DFT results

| Compound | Symmetry | System | Functional | Remark | Result | experimental value |
|---|---|---|---|---|---|---|
| Hf3NbC2N2 | P4mm | - | WC | - | mean density of states in a window of roughly ±0.2 eV centred on E_F 0.279 states/eV per atom | - |
| hexagonal C₂GaNb₄P | P-6m2 | - | HSE06 | - | V/N 13.9 Å^3/atom | - |
| Ca2YGa3 | P4/mmm | - | HISS | - | mean density of states in a window of roughly ±0.2 eV centred on E_F 0.369 states/eV per atom | - |
| SrAu2GaSn | Imm2 | - | PBEsol | - | mean density of states in a window of roughly ±0.2 eV centred on E_F 0.450 states/eV per atom; arithmetic mean of the Voigt and Reuss shear moduli 20.93 GPa; aggregate Young's modulus Y (VRH) 57.15 GPa; polycrystalline Poisson's ratio ν (Hill average) 0.365; longitudinal wave speed c_L in a polycrystal 3.156 km/s; speed of sound (shear waves, polycrystal) 1.454 km/s | - |
| trigonal AlAs₂In₃P₂ | P3m1 | -3% uniaxial strain along [1-100] | r2SCAN | - | strain energy E_s 6.648 meV/atom; uniaxial normal stress (compression negative) -2.730 GPa | - |
| tetragonal B₂PtRh | I-4m2 | - | r²SCAN+D3(BJ)+SOC | - | mean density of states in a window of roughly ±0.2 eV centred on E_F 0.456 states/eV per atom; average v_F 4.888 10⁵ m/s | - |
| rhombohedral MnTa₂V₃ | R-3m | on the lattice of Zr2V3Mn | PBEsol | without LO-TO splitting | highest Γ-point phonon frequency 363 cm⁻¹ | - |
| trigonal Br₆IrLiNa₂ | P-3m1 | - | PBEsol | - | orientationally averaged effective hole mass (harmonic average) 1.918 m0 | - |
| rhombohedral CaLaS₂ | R-3m | - | rev-vdW-DF2 | - | computed band gap 0.00 eV | - |
| Rh2AgIn3 | P4/mmm | - | MS2 | - | E_f -0.31 eV/atom | - |
| tetragonal AsLiSr | P4/nmm | - | GAM | doubtful | one-third of the trace of the high-frequency dielectric tensor 11.45; orientationally averaged refractive index in the long-wavelength limit 3.383 | - |
| CuInSe2 | P-4m2 | - | revPBE0 | doubtful: it includes the strain energy of another functional's geometry | relative energy E_rel (reference: I-42d structure) -1.20 meV/atom | - |
| Sb4Se4TeS | P2/m | - | r²SCAN+D3(BJ) | - | average distance between Te and its 6 nearest neighbours 3.080 Å; average distance between S and its 6 nearest neighbours 2.966 Å | - |
| trigonal As₃Ga₂In₂P | P3m1 | +3.6% uniaxial strain along [0001] | CAM-B3LYP | - | V/N 25.5 Å^3/atom | - |
| rhombohedral aluminium trifluoride | - | - | PBEsol | - | V/N 11.0 Å^3/atom | volume = 10.92 Å³/atom (diffraction) |
| cubic FeLaO₆Sr₂ | Fm-3m | on the lattice of Ba2LaFeO6 | HSE06 | - | computed band gap 2.08 eV | - |